First-principles data

According to DFT-PBE, ZrOS in P213 has a volume per atom of 15.8 A^3/atom. In experiments on ZrOS (P213), the volume is 15.40 Å³/atom (diffraction).
At the MEAM (force field) level, Pt3Cu in Pmmm shows a volume per atom of 14.4 A^3/atom.
According to DFT-PBEsol, Ti2Ga3 in P4/m has a volume per atom of 15.2 A^3/atom. Measurements on it find a volume of 15.84 Å³/atom (diffraction).
According to DFT-PBEsol, niobium phosphide in P-6m2 has a volume per atom of 15.6 A^3/atom.
According to EAM (force field), W7Co in Cmmm has a volume per atom of 15.6 A^3/atom.
At the EAM (force field) level, Fe2Co3Ni3 in P4mm shows a volume per atom of 11.2 A^3/atom.
According to RPBE, sodium nickel oxide in P63/mmc has a volume per atom of 12.5 A^3/atom. Experiment gives NaNiO2 (C2/m) a volume of 9.98 Å³/atom (diffraction).
At the MACE-MPA-0+D3(BJ) (machine-learned potential) level, B4N3P in P-6m2 shows a volume per atom of 10.0 A^3/atom.
According to DFT-PBE, TaNb5P6 in Imm2 (-2.4% biaxial strain in the (010) plane) has a volume per atom of 15.5 A^3/atom.
According to SevenNet-l3i5 (machine-learned potential), Ag4PdNiSn2 in Pm has a volume per atom of 17.7 A^3/atom.
According to DFT-PBE, rutile hafnium oxide (+2.4% uniaxial strain along [100]) has a volume per atom of 12.6 A^3/atom. Experimentally, unstrained HfO2 (P21/c) has a volume of 11.53 Å³/atom (diffraction).
At the DFT-PBE level, Ba3CrAs3 in Cmce shows a volume per atom of 32.9 A^3/atom.